Simulation summary

Crystal & Symmetry & expt. & Functional & Result \\
\hline
PtSnTa & No. 216 & - & PBE & magnetic moment 0.18 μ_B/atom \\
PtScF6 & P-1 & - & HSE06 & calculated direct gap E$_{g}$^dir 3.05 eV \\
Ge$_{2}$Ru$_{2}$Y & No. 139 & volume = 17.56 Å³/atom (diffraction) & PBE & volume per atom 18.0 A^3/atom \\
MnO$_{3}$Si clinopyroxene & - & - & r2SCAN+U & magnetic moment 0.00 μ_B/atom \\
CrNa$_{2}$O$_{3}$ & No. 70 & - & r2SCAN+U & magnetic moment 0.00 μ_B/atom \\
Ni$_{2}$O$_{4}$Si spinel & - & - & r2SCAN & calculated direct gap E$_{g}$^dir 2.67 eV \\
ThIrPdPt & Pmmm & - & r2SCAN & magnetic moment 0.00 μ_B/atom \\
CsRbSe & No. 62 & - & HSE06 under pressure (with r2SCAN+rVV10's cells and pressures) & volume deformation potential a$_{V}$ of the HSE06 gap -3.92 eV; derivative of the minimum direct HSE06 bandgap with respect to ln V -3.92 eV \\
In$_{3}$O$_{12}$Sc$_{3}$Te & No. 146 & - & r2SCAN & formation enthalpy -2.50 eV per atom \\
Cs2NiI4 & I4/mmm & - & r2SCAN+U & calculated E$_{gap}$ 1.43 eV \\
CdPd$_{5}$Se & No. 123 & - & r2SCAN & compression modulus 145 GPa \\
B$_{4}$SiV$_{4}$ & No. 71 & - & PBE & elastic shear modulus 126 GPa; Young's modulus (Y) 323 GPa \\
Cs$_{2}$F$_{6}$Sn & No. 225 & - & PBE & formation enthalpy -2.75 eV per atom \\
BPt$_{3}$Rh$_{6}$ & No. 162 & - & r2SCAN & magnetic moment 0.28 μ_B/atom \\
C$_{2}$K$_{2}$MgO$_{6}$ & No. 186 & - & r2SCAN+rVV10 & calculated E$_{gap}$ 4.85 eV \\
Cs$_{2}$F$_{6}$KTl & No. 225 & - & r2SCAN & mass per unit volume 4.99 g cm⁻³; ΔE vs. competing phases -33 meV per atom; cohesive energy 3.64 eV per atom \\